Computed values

When ordered Mg0.5Hg0.5I2 in P-4m2, No. 115 (-1.5% (001) biaxial strain) is calculated with HSE06@PBE, the calculated direct band gap is 2.723 eV.
We ran DFT-r2SCAN on Co2Ni2PtSi3 in Pm and found that its magnetic moment is 0.26 μB per atom.
When Nb2Mo4IrPt in Pm, No. 6 is calculated with PET-OMAD-S (machine-learned potential) (remark: without LO-TO splitting), the highest Γ-point phonon frequency is 278 cm⁻¹.
We ran DFT-r2SCAN on CdHgSe2 in R3m and found that its atomic volume is 29.3 Å3/atom.
When NaAg2Br2I in P3m1, No. 156 is calculated with DFT-PBEsol (remark: doubtful), the total (electronic + ionic) dielectric constant is 11.6.
We ran MACE-MPA-0 (machine-learned potential) on rock-salt GaAs in Fm-3m (on the lattice of AlAs) and found that its longitudinal sound velocity vl (polycrystalline) is 4.758 km/s, its transverse acoustic velocity vT in polycrystalline form is 2.432 km/s and its elastic-constant Debye temperature TD is 307.5 K. Experiment gives unstrained GaAs (F-43m) a longitudinal speed of sound of 5.24 km/s and a transverse speed of sound of 3.35 km/s (single crystal, 300 K, piezoelectrically active shear mode). Experiment gives unstrained GaAs (cubic, F-43m) a Debye temperature of 344 K.
When ordered Sn0.5Si1.5GeC in Pmm2, No. 25 (+0.75% [010] uniaxial strain) is calculated with DFT-PBE, the N(E) within ~0.2 eV of EF is 0.332 states/eV per atom.
We ran DFT-PBE on ordered Mg0.25Zn0.75O in I-42m, No. 121 and found that its cell parameter a is 4.622 Å, its lattice parameter c is 9.236 Å, its crystal density is 4.789 g/cm3 and its mean nearest-neighbor separation is 1.992 Å.
We ran MEAM (force field) on MnFeNi2 in Pmm2, No. 25 and found that its atomic volume is 11.6 Å3/atom.
We ran DFT-PBE on an atomically thin sheet of ordered SbTa0.5Nb0.5S4 (biaxial strain ε∥ = -1%) (remark: without LO-TO splitting) and found that its highest Γ-point phonon frequency is 342 cm⁻¹.
When ordered Sc0.5In0.5N in R-3m, No. 166 (+1.6% [0001] uniaxial strain) is calculated with PET-MAD-S 1.6 (machine-learned potential), the strain-induced change in total energy is 3.348 meV atom⁻¹ and the applied uniaxial stress (σ > 0 for tension) is 5.526 GPa.
When orthorhombic perovskite barium metatitanate (+2% (010) biaxial strain) is calculated with PET-OMAD-S+D3(BJ) (machine-learned potential), the atomic volume is 12.8 Å3/atom. Measurements on unstrained BaTiO3 (Amm2) find a volume of 12.85 Å³/atom (diffraction).
We ran DFT (LDA) on LiAg7 in Fm-3m and found that its lowest Γ-point phonon frequency excluding acoustic modes (imaginary reported as negative) is 68.12 cm⁻¹.
When ordered Hf0.25Ti0.75O2 in C222, No. 21 is calculated with DFT-PBEsol, the longest O bond length in the first coordination shell is 2.098 Å.
We ran DFT-PBEsol on Ti2N2O in Cmc2_1, No. 36 (+2% [100] uniaxial strain) and found that its cell parameter a is 10.22 Å, its b is 5.918 Å, its lattice parameter c is 5.387 Å, its crystal density is 2.847 g/cm3, its mean nearest-neighbor separation is 1.849 Å and its shortest Ti–neighbor distance in the first coordination shell is 1.821 Å.
We ran MACE-MPA-0 (machine-learned potential) on WAs in I41md and found that its elastic stiffness constant C44 is 77.39 GPa.
When ZnO in F-43m is calculated with DFT-PBEsol, the polycrystalline Poisson's ratio ν (Hill average) is 0.379, the longitudinal sound velocity vl (polycrystalline) is 5.885 km/s, the transverse acoustic velocity vT in polycrystalline form is 2.601 km/s and the elastic-constant Debye temperature TD is 384.1 K. In the lab, ZnO (P63mc) shows a transverse speed of sound of 2.84 km/s (293 K). In the lab, ZnO (hexagonal, P63mc) shows a Poisson's ratio of 0.358 (293 K, polycrystal average from single-crystal data). In the lab, ZnO (wurtzite, P63mc) shows a Debye temperature of 416 K (calorimetric, low-temperature limit). In the lab, ZnO (zincite, P63mc) shows a longitudinal speed of sound of 6.4 km/s.
When ordered Mg0.25Cd0.5Hg0.25S in P3m1, No. 156 is calculated with DFT-PBE, the harmonic mean of the directional hole effective masses is 0.306 m_e.
When ZrSiO4 in Imm2 is calculated with DFT-PBE, the E_f is -2.95 eV atom⁻¹. Experimentally, ZrSiO4 (I41/amd) has a formation enthalpy of -2034 kJ/mol, or -3.514 eV per atom.
When HfNiGeSi in Pm, No. 6 (-2.4% (001) biaxial strain) is calculated with SCAN, the N(E) within ~0.2 eV of EF is 0.501 states/eV per atom.
We ran PBE+D3(BJ) on VS2 (vanadium(IV) sulfide) in P-3m1, No. 164 (with the lattice vectors of HfS2) and found that its magnetic moment is 0.34 μB per atom.
We ran rev-vdW-DF2 on MnHfO2Br2 in Pmm2, No. 25 (+3.6% [010] uniaxial strain) and found that its longest Mn bond length in the first coordination shell is 2.512 Å and its average Poisson strain is -1.043 %.
We ran DFT-PBEsol on NbWMo2 in Pm, No. 6 (+3% (001) biaxial strain) and found that its N(E) within ~0.2 eV of EF is 0.447 states/eV per atom.
When ZrWMo2N4 in P-3m1, No. 164 (-2.4% (0001) biaxial strain) is calculated with PET-OMat-S (machine-learned potential), the strain-induced change in total energy is 24.37 meV atom⁻¹ and the mean biaxial stress (tension positive) is -16.53 GPa.
We ran DFT-PBE on ordered In0.25Sc0.75N in Pmm2, No. 25 and found that its atomic volume is 13.9 Å3/atom.
We ran MACE-MPA-0 (machine-learned potential) on ZrNb3C2N2 in Pm and found that its lowest Γ-point phonon frequency excluding acoustic modes (imaginary reported as negative) is 119.3 cm⁻¹.
We ran r²SCAN+D3(BJ) on Hf3NbS8 in P2/m, No. 10 (uniaxial ε_[010] = +3%, ε⊥ = 0) and found that its strain-induced change in total energy is 8.695 meV atom⁻¹ and its applied uniaxial stress (σ > 0 for tension) is 4.306 GPa.
We ran RPBE on MoO3 (molybdic anhydride) in Pna2_1, No. 33 (under +2.25% shear between [001] and [010]) and found that its CBM effective mass is 0.45 m_e.
When ordered W0.5Mo0.5Te2 in P-6m2, No. 187 (4 GPa) is calculated with HSE06@PBE, the calculated direct band gap is 1.358 eV.
We ran DFT-PBE on Li2CdSiS4 in I-4 and found that its GH is 18.38 GPa, its Hill Young's modulus EH is 47.83 GPa, its elastic stiffness constant C11 is 56.85 GPa, its elastic stiffness constant C12 is 26.73 GPa and its elastic stiffness constant C13 is 34.51 GPa.
We ran PBE+D3(BJ) on ordered AlAs0.5Sb0.5 in R3m, No. 160 and found that its CBM effective mass is 0.11 m_e.
When a sheet of Sn2SSe is calculated with DFT-PBE, the electron affinity χ is 3.40 eV.